{"formula": "Hf2ZrN4", "sg": "Pnma", "xc": "r2SCAN+rVV10", "pressure dependence of the mean index of refraction d⟨n⟩/dP [10⁻³ per GPa]": 1.20, "maximum stress-optic coefficient [per TPa]": 6.62, "maximum M2 (longitudinal acoustic mode) [10⁻¹⁵ s³/kg]": 3.69, "largest Brillouin scattering figure of merit n⁷p²/ρv [10⁻⁹ m² s/kg]": 527}
{"formula": "ThS", "sg": "Fm-3m", "xc": "r2SCAN, for the best-conducting or the mean polarisation", "remark": "above a zero of ε1 at 0.86 eV that is too damped to count", "lowest plasmon energy for the electric field along the most conductive direction or averaged over directions [eV]": 13.59}
{"formula": "sinoite (Si2ON2)", "xc": "HSE06", "volume per atom [Å³ per atom]": 11.9, "observed": "volume = 11.70 Å³/atom (diffraction)"}
{"formula": "Y3HgC", "sg": "Imma", "xc": "PBEsol", "line resistivity at 8 nm linewidth and 300 K (square cross-section) [μΩ-cm]": 119.6}
{"formula": "Tm4B3C4 (11-1)", "sg": "P-1", "xc": "r2SCAN", "work function φ [eV]": 3.08}
{"formula": "ScTeS", "sg": "Cmcm", "xc": "Ziman's formula (on r2SCAN's electron-phonon coupling, with PBEsol's spin-orbit correction)", "phonon-limited TCR at 300 K (r2SCAN, including any SOC correction) [% per K]": 0.365}
{"formula": "LaAgSb2", "sg": "P4/nmm", "case": "(102) surface", "xc": "r2SCAN", "γ_surf [J/m2]": 0.72}
{"formula": "HfSiTe3", "sg": "Pnma", "xc": "r2SCAN+rVV10", "volume per atom [Å³ per atom]": 31.2}
{"formula": "BiRhS", "sg": "P2_13", "case": "temperature: 300, mass of: S, mass: 127.6", "xc": "Boltzmann equation in the hybrid HSE06, with S's mass set to 127.6", "off-diagonal share of the phonon thermal conductivity at 300 K in an HSE06 BTE calculation with the mass of one atomic species changed [%]": 0.77, "Γ_4ph/Γ_total of heat-carrying modes (300 K, BTE, HSE06, modified mass for one element) [%]": 2.4, "MFP above which phonons carry half of the heat at 300 K (HSE06 Boltzmann transport, mass of one element altered) [nm]": 113.6, "a-axis lattice thermal conductivity at 300 K (BTE, HSE06, atomic mass of one element modified) [W/(m K)]": 10.65, "κph,b (300 K, HSE06 BTE, modified mass for one atomic species) [W/(m K)]": 10.65, "c-axis lattice thermal conductivity κl at T = 300 K from Boltzmann transport with the HSE06 hybrid functional and a modified mass for one element [W/(m K)]": 10.65}
{"formula": "Bi4O4Se3", "sg": "Cm", "xc": "r2SCAN", "magnetization M [Bohr magnetons per atom]": 0.00}
{"formula": "C14 TaCr2 (21-30)", "case": "no spin", "xc": "r2SCAN", "work function φ [eV]": 4.35}
{"formula": "Mg3Pd4Au", "sg": "Pmmm", "xc": "r2SCAN", "density [g cm⁻³]": 9.16, "decomposition energy ΔEd (compound minus competing phases) [meV atom⁻¹]": 1, "cohesive energy [eV atom⁻¹]": 3.76, "DOS(EF) [per eV per atom]": 0.21}
{"formula": "Y2FeGaO6", "sg": "P2_1/c", "case": "gap: HSE06, wavelength: 256, period: 103, width: 31, height: 155", "xc": "Meep, on r2SCAN+U with the gap of HSE06", "extinction ratio of the wire grid at 256 nm [dB]": 10.6, "wire-grid transmittance T at λ = 256 nm [%]": 69}
{"formula": "HgZnSn2As4", "sg": "I-4", "xc": "HSE06", "remark": "without spin-orbit coupling", "calculated E_gap [eV]": 0.09}
{"formula": "CuGaTeS", "sg": "Cc", "xc": "r2SCAN+rVV10", "density [g cm⁻³]": 5.45, "decomposition energy ΔEd (compound minus competing phases) [meV atom⁻¹]": 37, "cohesive energy [eV atom⁻¹]": 3.67}
{"formula": "VNi5Cu2", "sg": "I4/mmm", "case": "(112) surface, no spin", "xc": "r2SCAN", "γ_surf [J/m2]": 2.49}
{"formula": "Fe8Ni", "sg": "I4/mmm", "xc": "PBEsol", "average phonon-limited current spin polarization [%]": 76, "largest phonon-limited transport spin polarisation along any direction [%]": 76, "magnitude of the mean phonon-limited current spin polarization [%]": 76, "phonon-limited electrical resistivity at 300 K in the lowest-resistivity direction [μΩ-cm]": 9.14}
{"formula": "Mn2O(BO3)", "sg": "P2_1/c", "xc": "HSE06", "remark": "without scattering by spins", "a-axis lattice thermal conductivity at 300 K (BTE, HSE06) [W/(m K)]": 3.86, "b-axis lattice thermal conductivity at 300 K (HSE06, phonon BTE) [W/(m K)]": 3.44, "κL,c (300 K, BTE, HSE06) [W/(m K)]": 4.08, "directionally averaged lattice thermal conductivity κL of the isotopically pure crystal at 300 K from the HSE06 phonon BTE [W/(m K)]": 3.83, "κL along the highest-κL direction (BTE, HSE06, 300 K) [W/(m K)]": 4.08}
{"formula": "Al6WO12", "sg": "R-3", "xc": "r2SCAN", "a-axis lattice thermal conductivity at 300 K (r2SCAN, phonon BTE) [W/(m K)]": 6.03, "κph(300 K) parallel to b from the Peierls–Boltzmann equation at the r²SCAN level [W/(m K)]": 6.03, "c-axis lattice thermal conductivity at 300 K from the Boltzmann transport equation with r2SCAN [W/(m K)]": 7.16, "r2SCAN BTE mean free path Λ50 at 50% thermal conductivity accumulation at 300 K [nm]": 25.9, "r2SCAN-BTE orientationally averaged lattice thermal conductivity at 300 K in the isotopically pure limit [W/(m K)]": 6.42, "four-phonon scattering fraction for heat-carrying modes at 300 K from the Boltzmann transport equation with r2SCAN [%]": 3.3}
{"formula": "Nb3Te2", "sg": "I4/mmm", "xc": "vdW-DF-cx", "layer exfoliation energy [meV/Å²]": 31.4}
{"formula": "K2Mn3Br8", "sg": "R-3m", "xc": "r2SCAN+U+rVV10", "K0 [GPa]": 21}
{"formula": "Sr3(BO3)2", "sg": "R-3c", "xc": "r2SCAN", "density [g cm⁻³]": 4.26, "decomposition energy ΔEd (compound minus competing phases) [meV atom⁻¹]": -80, "cohesive energy [eV atom⁻¹]": 6.24}
{"formula": "ZnAlAsS", "sg": "R3m", "xc": "Boltzmann equation in r2SCAN", "fractional contribution of intermode tunnelling to κph at T = 300 K from the phonon Boltzmann equation in r2SCAN [%]": 0.56, "κL,max/κL,min at 300 K (r2SCAN, BTE)": 1.00, "lowest directional κL at 300 K (r2SCAN, phonon BTE) [W/(m K)]": 17.53, "average phonon linewidth-to-frequency ratio at 300 K from the Boltzmann transport equation with r2SCAN [%]": 0.99, "mean phonon thermal conductivity at 300 K calculated with the r2SCAN functional [W/(m K)]": 17.55}
{"formula": "Na4Ba3P4", "sg": "Immm", "xc": "HSE06", "calculated direct band gap [eV]": 1.05, "density [g cm⁻³]": 3.64, "decomposition energy ΔEd (compound minus competing phases) [meV atom⁻¹]": 6}
{"formula": "Dy4MgS7", "sg": "Cm", "xc": "the Bethe-Salpeter equation for an X-ray absorption spectrum (on r2SCAN's bands)", "S K-edge XANES first-peak cross section (BSE) [Mb]": 0.18}
{"formula": "Hf2CN", "sg": "R-3m", "xc": "the Boltzmann equation for a metal (on r2SCAN's electron-phonon coupling, with PBEsol's spin-orbit correction)", "r2SCAN electron mean free path at 300 K, including any spin-orbit correction [nm]": 9.7, "resistivity due to electron-phonon scattering at 300 K [μΩ-cm]": 11.19, "300 K resistivity of 8-nm-wide square nanowires from r2SCAN, corrected for spin-orbit interaction where applicable [μΩ-cm]": 24.8, "Drude momentum relaxation time of electrons at 300 K in r2SCAN, with any spin-orbit coupling correction included [fs]": 9.1, "resistivity along the most resistive direction divided by that along the least resistive (r²SCAN, any spin-orbit correction included)": 1.10, "phonon-limited resistivity at 300 K along the most conductive direction (r2SCAN, with any spin-orbit correction) [μΩ-cm]": 10.85}
{"formula": "FeB-type HfSi (110)", "sg": "Pnma", "xc": "r2SCAN", "γ_surf [J/m2]": 1.89}
{"formula": "NiV2O6", "sg": "C2/c", "xc": "r2SCAN+U", "density [g cm⁻³]": 3.61, "decomposition energy ΔEd (compound minus competing phases) [meV atom⁻¹]": 1}
{"formula": "Mg5ZnO6", "sg": "C2/m", "xc": "r2SCAN", "calculated direct band gap [eV]": 4.84}
{"formula": "Zn4Se3S", "sg": "R3m", "xc": "r2SCAN+rVV10", "magnetization M [Bohr magnetons per atom]": 0.00}
{"formula": "inverse spinel MgIn2O4", "sg": "Imma", "xc": "r2SCAN+rVV10", "volume per atom [Å³ per atom]": 12.4}
{"formula": "Ag2HgSnSe2S2", "sg": "C2", "xc": "r2SCAN", "volume per atom [Å³ per atom]": 26.3}